Calculated properties

compound; space group; system; theory; remark; result; lab value
ScKTe2; R-3m, no. 166; -; TM; -; average volume per atom 31.7 Å³/atom; -
AlAuBaGe2; I4mm, no. 107; -; r2SCAN+SOC; -; D(E) averaged from about 0.2 eV below to about 0.2 eV above EF 0.334 states/eV per atom; -
AlZnIr2; P4/mmm, no. 123; -; DFT (PBEsol); without LO-TO splitting; top zone-centre optical mode 372 cm^-1; -
MoWS3Te; P3m1, no. 156; -; HSE03; -; calculated bandgap energy 0.34 eV; -
B3AlP3As; Amm2, no. 38; under 3 GPa; OFR2; -; D(E) averaged from about 0.2 eV below to about 0.2 eV above EF 0.026 states/eV per atom; -
GaAl2N3; Immm; -0.75% biaxial strain in the (010) plane; GW (G₀W₀@r2SCAN); -; calculated bandgap energy 4.40 eV; GaAl2N3 (alloy, P63mc): band gap 4.87 eV (film, optical transmittance and reflectance)
Mg2SiGe2; Cm, no. 8; -; BEEF-vdW; -; ΔEf 0.10 eV per atom; -
Mo2Nb2CN3; P2/m, no. 10; -; DFT (PBEsol); -; ΔEf -0.80 eV per atom; -